DFT results

BInP₂ (R3m, #160), (0001) in-plane biaxial strain of +2.4% / PET-MAD-S 1.6 (machine-learned potential) / E_strained − E_unstrained: 9.410 meV per atom / mean biaxial stress (tension positive): 3.434 GPa
AuSb2 (Fm-3m) / PBE / atomic volume: 28 Å^3/atom [measured: volume 24.57 Å³/atom (diffraction)]
hafnium orthosilicate (P-42₁m, #113), at 10 GPa / WC / orientationally averaged effective hole mass (harmonic average): 2.091 m0
Al₃GaN₄ (P3m1, #156), [1-100]–[0001] shear strain: +3% / HSE06@PBE / computed bandgap energy: 4.4 eV [measured: Al3GaN4 (alloy, P63mc): band gap 5.2 eV (film, doped, 295 K, photoluminescence)]
nickel monoxide (R-3m, #166), (0001) in-plane biaxial strain of +2% / PBEsol / maximum site-projected spin moment: 1.326 μ_B / E_strained − E_unstrained: 4.886 meV per atom / mean biaxial stress (tension positive): 4.944 GPa [measured: unstrained NiO (rhombohedral, R-3m): ordered moment 2 μB (for Ni, neutron diffraction)]
AgCl₄In (C2/m, #12), (100) in-plane biaxial strain of +1.5% / HSE06 / computed minimum direct band gap: 2.708 eV
trigonal tellurium (P3₁21, #152), (11-20) in-plane biaxial strain of -1.5% / PET-MAD-S 1.6+D3(BJ) (machine-learned potential) / lowest optical-branch frequency at the BZ center (negative for an imaginary mode): 86.96 1/cm
lead metastannate (P4mm, #99) / B3LYP / computed bandgap energy: 2.7 eV [measured: PbSnO3 (Fd-3m): band gap 2.8 eV (powder, UV-vis diffuse reflectance)]
Sn2Ge3SiN8 (Cm), +1% biaxial strain in the (001) plane / HSE06@PBE / computed bandgap energy: 2.2 eV
CoGePtSi (P2₁, #4) / PET-OMat-S (machine-learned potential) / G_Hill: 48.51 GPa / Young's modulus E in the Hill approximation: 132.3 GPa
alpha-lithium metaaluminate, [1-100] axis strained uniaxially by +0.8% / CHGNet 0.3.0+D3(BJ) (machine-learned potential) / atomic volume: 8 Å^3/atom [measured: unstrained LiAlO2 (P41212): volume 10.43 Å³/atom (345 K, diffraction)]
gallium(II) telluride, freestanding sheet / PBEsol / computed minimum direct band gap: 1.952 eV
magnesium silicon nitride (R3m, #160) / PBE / lowest optical-branch frequency at the BZ center (negative for an imaginary mode): 202.5 1/cm
Pd8Ge3Si (Pmm2) / PBEsol / mean density of states in a window of roughly ±0.4 eV centred on EF: 0.454 states/eV per atom
Nb₂S₇SeW₂ (P3m1, #156), [1-100] axis strained uniaxially by -3% / PBE+D3(BJ) / mean strain normal to the load axis: 0.620 %
Li6MgF8 (Fm-3m), -1% biaxial strain in the (110) plane / PBEsol / E_strained − E_unstrained: 0.787 meV per atom / mean biaxial stress (tension positive): -1.363 GPa
GeMoSi (P4/mmm, #123), (001) in-plane biaxial strain of +1.5% / PBE / atomic volume: 15 Å^3/atom
SnO, sheet, +1% biaxial strain in its plane / PBE / VBM depth below vacuum: 5.4 eV
In4PAs2Sb (P3m1), P3m1 order with 40% unlike pairs / PBEsol / atomic volume: 29 Å^3/atom
O₈TiZr₃ (I-42m, #121) / PBEsol / orientationally averaged effective hole mass (harmonic average): 1.624 m0
Hg₂SSe (P3m1, #156) / r2SCAN / ρ: 7.619 g/cc / average nearest-neighbor distance: 2.603 angstrom / unit-cell parameter a: 4.286 angstrom / c: 28.07 angstrom / Hg-site bond length averaged over the 4 nearest neighbours: 2.628 angstrom
Cd3ZnTe2Se2 (Amm2), -2.4% uniaxial strain along [001] / r2SCAN / orientationally averaged effective hole mass (harmonic average): 0.230 m0 / E_strained − E_unstrained: 1.579 meV per atom / stress along the uniaxial loading direction (positive for tension): -0.623 GPa
MgZnCu (Imma) / PBE / atomic volume: 16 Å^3/atom
SI2 (P42/mnm), on the lattice of SeI2 / rSCAN / orientationally averaged effective hole mass (harmonic average): 2.078 m0
CaCd₂Sb₂ (P-3m1, #164) / r2SCAN / computed bandgap energy: 0.5 eV
MoSSe₃W (P3m1, #156), (0001) in-plane biaxial strain of -0.75% / GW (G0W0@PBE) / computed minimum direct band gap: 1.937 eV
EuGe₄Rh₉ (I4/mcm, #140) / PBE+U / net spin moment: 0.5 μ_B/atom
Ti4CoNiCu2 (P4mm), +3.6% biaxial strain in the (110) plane / PBE / atomic volume: 15 Å^3/atom
GeNi₃PtSi₃ (Pm, #6) / SevenNet-l3i5 (machine-learned potential) / formation energy from the elements: -0.5 eV atom⁻¹
PtSiTi (Pnma, #62), (001) in-plane biaxial strain of -1.5% / PET-MAD-S 1.6 (machine-learned potential) / atomic volume: 15 Å^3/atom
MgO₂Zn (R-3m, #166) / PBE / static k value: 18
AlGaO₆Sc₂ (R3, #146) / PBEsol / orientationally averaged effective hole mass (harmonic average): 1.584 m0